P$_2$O$_2$S (space group P-3m1, #164) by MACE-MPA-0 (machine-learned potential) (remark: doubtful: it relaxed to a cell whose proportions differ from the given one's by over 8%) -> formation energy from the elements -0.59 eV atom⁻¹
tetragonal YOF, +1.5% shear deformation between [110] and [001] by GGA-PBEsol -> lowest q = 0 optical phonon frequency ν$_{opt}$ (minus sign if imaginary) 130.3 cm⁻¹, ε$_∞$ (isotropic average) 3.454, n$_{avg}$ (long-wavelength limit, mean over directions) 1.858 [expt.: unstrained YOF (tetragonal, P4/nmm): refractive index 1.728 (at 589 nm, middle principal value)]
Zn5S2Se3 (space group I-4m2) by HISS -> theoretical bandgap energy 3.17 eV [expt.: ZnS0.4Se0.6 (alloy, F-43m): band gap 2.83 eV (film, optical transmittance)]
InAl$_2$PAs$_2$ (space group I-4m2, #119), under 1 GPa by HSE06 -> theoretical min. direct gap 2.073 eV
antiperovskite Sr$_3$PbO (space group Pm-3m, #221), +1% biaxial strain parallel to (110) by PET-OMAD-S (machine-learned potential) -> volume 27.2 Å³/atom [expt.: unstrained Sr3PbO (Pm-3m): volume 27.32 Å³/atom (diffraction)]
KGaSiS$_4$ (space group I-4, #82) by vdW-DF2 -> volume 26.4 Å³/atom
Sr$_2$MgBN$_3$ (space group P4/mmm, #123) by PET-OMAD-S (machine-learned potential) -> lowest q = 0 optical phonon frequency ν$_{opt}$ (minus sign if imaginary) -166.7 cm⁻¹
chalcopyrite CuInSe$_2$ (space group I-42d, #122) by SG4 -> volume 24.1 Å³/atom [expt.: volume 24.26 Å³/atom (diffraction)]
strontium lead oxide (SrPbO$_2$) (space group Pmc2$_1$, #26) by SCAN+rVV10 (remark: doubtful: the cell and its end members may not have kept one structure) -> enthalpy of mixing ΔH$_{mix}$ from the Pbcm end members PbO and SrO 8.717 meV per atom
3R-NbSe2 (space group R3m) by optB88-vdW -> volume 23.0 Å³/atom [expt.: volume 21.62 Å³/atom (diffraction)]
intermetallic ScCoAl$_5$ (space group P4/mmm, #123) by r²SCAN -> phonon-limited basal-plane resistivity at 300 K 8.713 uOhm cm, c-axis electron-phonon resistivity at 300 K 20.79 uOhm cm, electron-phonon coupling constant λ 0.194, electronic mean free path at T = 300 K 16.11 nm
CdTiSeO$_6$ (space group P312, #149) by HSE06 -> cell parameter a 4.979 Å, lattice parameter c 4.833 Å, ρ$_{calc}$ 5.366 g/cc, average nearest-neighbor distance ⟨d$_{NN}$⟩ 1.865 Å